DFT results

* gamma-TiCu, +2.25% biaxial strain in the (001) plane, other dimensions held: LDA density of states within about 0.2 eV of the Fermi level 0.636 states/eV per atom, mean Fermi velocity 3.719 10⁵ m/s, energy relative to the unstrained cell 13.98 meV/atom, mean in-plane stress, positive in tension 6.931 GPa
* orthorhombic Pd2GeSi in Pmn2_1, no. 31, -3% biaxial strain in the (010) plane: PBEsol density of states within about 0.2 eV of the Fermi level 0.230 states/eV per atom, energy relative to the unstrained cell 18.18 meV/atom, mean in-plane stress, positive in tension -6.568 GPa
* tetragonal intermetallic TiMoRu2 in P4/mmm, no. 123: AM05 density of states within about 0.2 eV of the Fermi level 0.777 states/eV per atom, mean Fermi velocity 4.219 10⁵ m/s
* orthorhombic intermetallic MnSnBi in Fmmm, no. 69, -1.5% biaxial strain in the (010) plane: r2SCAN density of states within about 0.2 eV of the Fermi level 0.558 states/eV per atom, spin polarisation near the Fermi level -31.23 %, largest spin moment on one atom 3.622 μB
* Hf2TiNbN4 in R3m, +1% biaxial strain in the (0001) plane: PBE density of states within about 0.2 eV of the Fermi level 0.391 states/eV per atom
* trigonal GeHg2SnO5 in P3m1, no. 156, at 3 GPa: WC density of states within about 0.2 eV of the Fermi level 0.156 states/eV per atom
* orthorhombic tin silicide (Sn2Si) in Imma, no. 74, +1% uniaxial strain along [010]: WC density of states within about 0.2 eV of the Fermi level 0.100 states/eV per atom
* orthorhombic tungsten niobium oxide (WNbO4) in Cmmm, no. 65, -1% uniaxial strain along [010]: PBEsol density of states within about 0.2 eV of the Fermi level 0.475 states/eV per atom, energy relative to the unstrained cell 1.989 meV/atom, uniaxial stress, positive in tension -5.407 GPa
* trigonal intermetallic Ag2Pb3 in P-3m1, no. 164: r2SCAN density of states within about 0.2 eV of the Fermi level 0.437 states/eV per atom
* orthorhombic Mg3CO in Cmme, no. 67, at 16 GPa: LDA density of states within about 0.2 eV of the Fermi level 0.102 states/eV per atom
* AuInAsBr in P3m1: rSCAN density of states within about 0.2 eV of the Fermi level 0.451 states/eV per atom, mean Fermi velocity 3.632 10⁵ m/s
* NiCu2Zn in P4/mmm, +3% uniaxial strain along [001]: PBE density of states within about 0.2 eV of the Fermi level 0.309 states/eV per atom, energy relative to the unstrained cell 3.925 meV/atom, uniaxial stress, positive in tension 3.435 GPa
* YAl3 in Fm-3m: r2SCAN+rVV10 density of states within about 0.2 eV of the Fermi level 0.554 states/eV per atom, mean Fermi velocity 7.774 10⁵ m/s
* orthorhombic SbGaNAs in Pmm2, no. 25: PBE density of states within about 0.2 eV of the Fermi level 0.251 states/eV per atom, mean Fermi velocity 5.316 10⁵ m/s, Drude plasma energy (mean over directions) 3.331 eV, resistivity times mean free path, ρλ (mean over directions) 27.28 10⁻¹⁶ Ω m²
* orthorhombic NbOTe in Pmn2_1, no. 31: PBE density of states within about 0.2 eV of the Fermi level 0.637 states/eV per atom
* orthorhombic scandium vanadium boride (ScVB4) in Pmmm, no. 47: PBE density of states within about 0.2 eV of the Fermi level 0.204 states/eV per atom
* trigonal chromium platinum selenide (CrPtSe4) in P-3m1, no. 164: LDA density of states within about 0.2 eV of the Fermi level 0.400 states/eV per atom, spin polarisation near the Fermi level 62.32 %, largest spin moment on one atom 2.504 μB
* hexagonal intermetallic CuFe in P-6m2, no. 187: r2SCAN density of states within about 0.2 eV of the Fermi level 0.559 states/eV per atom, mean Fermi velocity 4.700 10⁵ m/s, spin polarisation near the Fermi level -48.97 %, largest spin moment on one atom 2.843 μB; vs observed: Fe0.5Cu0.5 (alloy, Fm-3m): ordered moment = 2.35 μB (for Fe, low-temperature saturation magnetization)
* orthorhombic hafnium niobium titanium oxide (HfNbTiO6) in Imm2, no. 44: PBE (remark: doubtful) density of states within about 0.2 eV of the Fermi level 0.551 states/eV per atom, spin polarisation near the Fermi level 99.50 %
* hexagonal CoAs (cobalt arsenide) in P6_3/mmc, no. 194: LDA density of states within about 0.2 eV of the Fermi level 0.645 states/eV per atom, mean Fermi velocity 4.797 10⁵ m/s
* triclinic silver tin fluoride (AgSnF6) in P-1, no. 2: PBE density of states within about 0.2 eV of the Fermi level 0.599 states/eV per atom
* hexagonal TaSTe in P-6m2, no. 187: PBE density of states within about 0.2 eV of the Fermi level 1.101 states/eV per atom
* BaSrIrO4 in I4mm, +2.4% biaxial strain in the (001) plane: PBEsol density of states within about 0.2 eV of the Fermi level 0.578 states/eV per atom, energy relative to the unstrained cell 15.62 meV/atom, mean in-plane stress, positive in tension 6.880 GPa
* tetragonal hafnium cobalt nickel silicide (HfCoNiSi2) in I-4m2, no. 119: PBE density of states within about 0.2 eV of the Fermi level 0.548 states/eV per atom, spin polarisation near the Fermi level 7.86 %, largest spin moment on one atom 0.525 μB